Computed values

## MoSeS [P-3m1], +0.8% biaxial strain in the (0001) plane
PET-OMat-S+D3(BJ) (machine-learned potential) results
strain-induced change in total energy: 1.828 meV/atom
half-trace of the in-plane stress tensor (compression negative): 1.905 GPa

## triclinic Rb2K2Mn3O5 [P-1, #2]
r²SCAN results
magnetization M: 0.0 μB per atom

## FePtNi2 [Pmm2]
GGA-PBEsol results
heat of formation: -0.1 eV/atom

## hexagonal InBN2 [P-6m2, #187]
rev-vdW-DF2 results
D_calc: 4.406 g/cm3
mean nearest-neighbour distance: 1.879 Å
unit-cell edge length a: 3.254 Å
c: 6.315 Å
average distance from the In site to its 3 nearest neighbors: 1.879 Å

## orthorhombic HfZr2Ta3N6 [Pmm2, #25], +1% biaxial strain in (010), no Poisson relaxation
GGA-PBEsol results
DOS within ~0.4 eV of EF: 0.359 states/eV per atom

## rhombohedral In2SbAl2As5 [R3m, #160]
GGA-PBEsol results
DOS within ~0.2 eV of EF: 0.272 states/eV per atom

## rhombohedral InAlO3 [R3m, #160]
MACE-MPA-0 (machine-learned potential) results
bulk modulus K: 178 GPa

## B2 CoFe
GGA-PBE results
mean atomic volume: 11 Å3/atom
measured: volume 11.66 Å³/atom (diffraction)

## W6MoN7 [Cm], +1% uniaxial strain along [010]
GGA-PBE results
distance from nitrogen to the furthest atom in its first coordination sphere: 2.253 Å
mean lateral strain ε_lat: -0.242 %

## orthorhombic ordered GdGe0.5Si0.5 [Amm2, #38], ε_biax = -0.8% in the (001) plane
GGA-PBEsol results
mean atomic volume: 22 Å3/atom

## rhombohedral MgScAlO4 [R3m, #160], ε_biax = +0.5% in the (0001) plane
GGA-PBE results
mean atomic volume: 11 Å3/atom

## rhombohedral VHfCN [R3m, #160], under uniaxial strain of -1% in the [1-100] direction
PET-OMat-S (machine-learned potential) results
strain-induced change in total energy: 1.187 meV/atom
applied uniaxial stress (σ > 0 for tension): -3.666 GPa

## orthorhombic Na2PtO2 [Immm, #71], ε_biax = +1.2% in the (001) plane
GGA-PBEsol results
electron effective mass m*: 0.88 m₀

## orthorhombic RuCo2NiSi8 [Cmmm, #65]
PET-OMat-S (machine-learned potential) results
mean atomic volume: 14 Å3/atom

## monoclinic TiTa2W2Cr [C2/m, #12], under uniaxial strain of +3.6% in the [100] direction
GGA-PBEsol results
distance from titanium to the furthest atom in its first coordination sphere: 2.587 Å
mean lateral strain ε_lat: -1.071 %

## rhombohedral indium oxide (In2O3) [R3m, #160]
GGA-PBE results
D_calc: 6.646 g/cm3
mean nearest-neighbour distance: 2.147 Å
unit-cell edge length a: 3.543 Å
c: 19.15 Å
closest interatomic contact involving indium: 2.051 Å
measured: In2O3 (D5_3, Ia-3): density 7.179 g/cm³